half-Heusler SnCuMg(110) slab, d_slab = 11.0 Å | PBE | surface energy 0.83 J/m²
SnTiCaSrO6 (space group Pmmm) | BLYP (remark: doubtful: the cell and its end members may not have kept one structure) | energy of mixing from Sr2TiSnO6 and Ca2TiSnO6 in the P4/mmm structure 1.485 meV/atom
AlTlPAs(11-20) slab (space group P3m1), d_slab = 6.2 Å | r²SCAN | ionization potential 5.40 eV
ordered KCl0.5I0.5(11-20) slab (space group R-3m), d_slab = 11.4 Å | PBEsol+D3(BJ) | ionization potential 5.35 eV
IrRuO4 (space group Cmmm), Nb_{Ir}, 1 in every 4 substituted | PBEsol | substitution energy -5.15 eV
L12 PtNi3(111) slab (space group Pm-3m), d_slab = 6.3 Å | revPBE | net moment 0.70 μB per atom
WHfO5 (space group Pm), neutral Va_{O} (site 3 of 5), periodic cell with 28 atoms | PW91 | density of states within about 0.4 eV of the Fermi level 0.169 states/eV per atom
MgNa4Te2Cl2 (space group I4/mmm) | PET-OMat-S+D3(BJ) (machine-learned potential) | bulk modulus 32 GPa
ordered Ta0.5Nb0.5C (space group R-3m) | PET-OMat-S (machine-learned potential) | volume 11.3 Å³ per atom
ordered InSb0.75As0.25 (space group P-43m) | PET-OMat-S (machine-learned potential) | shear modulus (Hill average) 18.58 GPa | Young's modulus (Hill average) 47.74 GPa | elastic constant C11 52.42 GPa | elastic constant C12 29.16 GPa | elastic constant C44 25.44 GPa | Poisson's ratio (Hill average) 0.284
Zn2MgS3(11-20) slab (space group R3m), d_slab = 7.7 Å | r2SCAN+rVV10 (remark: doubtful: it includes the strain energy of another functional's geometry) | surface energy 0.65 J/m²
ordered PdGe0.5Si0.5 (space group Pmn2_1) | PET-OMat-S (machine-learned potential) | bulk modulus 135 GPa
Cu3Sc(100) slab (space group I4/mmm), d_slab = 5.9 Å | LDA (remark: doubtful: it includes the strain energy of another functional's geometry) | surface energy 1.68 J/m²
WMoS2Se2 (space group P-6m2), Re substituting for Mo, 1 in 4 | PBE+D3(BJ) | lattice constant a 3.223 Å | lattice constant c 12.36 Å | mean distance from the doped site to its 6 nearest neighbours 2.393 Å | change in volume per atom 0.123 %
δ′-NbN (space group P6_3/mmc) | LDA | density of states within about 0.2 eV of the Fermi level 0.213 states/eV per atom | mean Fermi velocity 4.510 10⁵ m/s
Nb2PdS6 (space group C2/m) | PET-OMAD-S (machine-learned potential) (remark: doubtful: it includes the strain energy of another functional's geometry) | energy of formation -0.89 eV per atom
YLaO3 (space group R32) | SevenNet-l3i5 (machine-learned potential) | volume 16.3 Å³ per atom
ordered In0.625Al0.375P0.25Sb0.75 (space group Pm) | optB88-vdW (remark: doubtful: it includes the strain energy of another functional's geometry) | energy of formation -0.16 eV per atom
MgHg4Te5 (space group I-4m2), (100) surface, 6.9 Å film | r2SCAN+rVV10 | ionization potential 5.07 eV
MoTaS2Se2 (space group P3m1), Sb_{Ta}, 1 in every 4 substituted | LDA (remark: doubtful: it includes the strain energy of another functional's geometry) | substitution energy 4.43 eV
Ir3Ti3GeSi2 (space group P3), neutral Ir_{Si} (next to 6 Ir and 3 Ti), periodic cell with 27 atoms | PBEsol | density of states within about 0.4 eV of the Fermi level 0.592 states/eV per atom
TiTe2 (space group C2/m) | optB88-vdW | density of states within about 0.4 eV of the Fermi level 0.481 states/eV per atom
SiO2 (space group Cc), (010) surface, 8.8 Å film | PBEsol (remark: doubtful: it includes the strain energy of another functional's geometry) | surface energy 1.73 J/m² [measured: SiO2 (phase not stated): mean surface energy 0.287 J/m²]
SnPb(11-20) slab (space group R-3m), d_slab = 10.2 Å | PBE (remark: doubtful: it includes the strain energy of another functional's geometry) | surface energy 0.31 J/m²
Cu2AlGaSe4 (space group I-4) | PBE | lattice constant a 5.663 Å | lattice constant c 11.19 Å
Sn3SeTe2(11-20) slab (space group P-3m1), d_slab = 8.9 Å | HSE06 | ionization potential 4.85 eV
CaSnO3 (space group Pnma), (001) surface, 5.6 Å film | LDA | ionization potential 5.38 eV [measured: CaSnO3 (Pnma): ionisation energy 8.305 eV (film, 12 nm, in situ UPS)]
Heusler ScCu2In (space group Fm-3m), (110) surface, 11.2 Å film | PBE | work function 4.02 eV
BiSb3Se3Te3 (space group Cm) | PET-OMat-S+D3(BJ) (machine-learned potential) | energy of formation -0.25 eV per atom
NbSe2 (space group R-3m), freestanding sheet, number of layers: 4 | r2SCAN+rVV10 | calculated band gap 0.00 eV [measured: bulk NbSe2 (P63/mmc): band gap 0 eV (a metal, no gap)]
CaF2 (space group I4/mmm), O_{F}, -2% equibiaxial strain parallel to (001), O doping level 25% | PBEsol | lattice constant a 3.760 Å | lattice constant c 5.669 Å | mean distance from the doped site to its 4 nearest neighbours 2.384 Å | change in volume per atom 3.209 %
HfZr3O8 (space group I-42m) | HSE06@PBE | calculated widest gap near the Fermi level 6.163 eV | calculated gap between filled and empty levels 6.163 eV